Calculated properties

monoclinic Cu$_2$ScAlO$_4$ (P2/m, monoclinic)
functional: PBEsol
mean atomic volume: 11 Å3/atom

hexagonal NiSi (P6$_3$/mmc, hexagonal)
functional: RPBE
remark: doubtful: it includes the strain energy of another functional's geometry
heat of formation: -0.3 eV per atom
experiment: NiSi (Pnma): formation enthalpy = -0.447 eV/atom

rhombohedral InScGaAlO$_6$ (R3, rhombohedral), -0.75% [0001] uniaxial strain
functional: PBEsol
lattice parameter along the a axis: 5.137 Å
c-axis lattice parameter: 13.85 Å
theoretical density: 5.549 g/cm^3
mean nearest-neighbor separation: 1.952 Å
minimum distance from Ga to its nearest neighbors: 1.953 Å
longest Ga–neighbour distance in the first coordination sphere: 2.074 Å

monoclinic In$_4$AlGaSe$_3$S$_3$ (Cm, monoclinic), (001) biaxial strain, ε = +2%
functional: SevenNet-l3i5+D3(BJ) (machine-learned potential)
strain energy: 4.182 meV/atom
mean biaxial stress (tension positive): 1.439 GPa